DFT results

anatase-type zirconia was studied in rigid-ion Morse (force field), where its cell volume per atom equals 14.2 Å3/atom. In experiments on ZrO2 (P21/c), the volume is 11.88 Å³/atom (diffraction). Within HSE06@PBE, the (11-20) face of AlIn2Sb3 in P3m1 (4.5 Å film) is found to have a CBM depth below vacuum of 3.47 eV. Al3BiO6 in R3 was studied in PBEsol, where its electron effective mass m* equals 0.60 m_e. Within LDA, the (010) surface of SnSiO4 in Cmmm (15.9 Å film) is found to have an average nearest-neighbor distance of 1.828 Å, a slab thickness between the outermost nuclei of 15.12 Å and a minimum interatomic distance of 1.727 Å.